{"formula": "CdKAs", "sg": "#194", "xc": "r²SCAN", "volume [A^3/atom]": 29.8}
{"formula": "OsCr2V3Si2", "sg": "#5", "xc": "r²SCAN", "calculated band-gap energy [eV]": 0.00}
{"formula": "Li3BO3 (lithium orthoborate)", "sg": "#2", "xc": "a learned potential, on a structure that the potential relaxed and DFT didn't", "equilibrium volume V_0 from ML force field relaxation only (no DFT relaxation) [A^3/atom]": 8.94, "E_f (MLIP energy and geometry, not DFT-relaxed) [eV per atom]": -2.475, "MLP-predicted formation energy with respect to competing phases for a structure relaxed by the MLP only, without DFT [meV per atom]": 64, "expt.": "Li3BO3 (P21/c): volume 8.74 Å³/atom (diffraction)"}
{"formula": "CuMgSr", "sg": "#62", "xc": "r²SCAN", "width of the central 80% of the occupied Cu d states [eV]": 0.36}
{"formula": "Li3Ge", "sg": "P63/mmc", "xc": "GGA-PBE", "E_f [eV per atom]": -0.27}
{"formula": "MnBaO2", "sg": "#14", "xc": "r²SCAN+U", "volume [A^3/atom]": 16.7}
{"formula": "YSCl", "sg": "#59", "xc": "r²SCAN+rVV10", "E_f [eV per atom]": -2.55}
{"formula": "MnVO2", "sg": "R-3m", "xc": "r²SCAN+U", "magnetic moment [μB/atom]": 0.00}
{"formula": "Co2O(AsO4)", "sg": "C2/c", "xc": "r²SCAN+U", "maximum local magnetic moment [μB]": 2.92, "volume magnetization μ_0M [T]": 0.00, "magnetic energy difference ΔE = E_other − E_FM (lowest-energy other order) [meV per magnetic atom]": -103.6}
{"formula": "Tl2TeBr6", "sg": "#87", "xc": "rev-vdW-DF2", "volumetric mass density [g/cc]": 5.70, "E_hull (compound itself excluded from the hull) [meV per atom]": -45}
{"formula": "IrSeBr", "sg": "#12", "xc": "r²SCAN+rVV10", "calculated band-gap energy [eV]": 1.00}
{"formula": "CsZrCl3", "sg": "P63/mmc", "xc": "r²SCAN+rVV10", "E_f [eV per atom]": -2.06}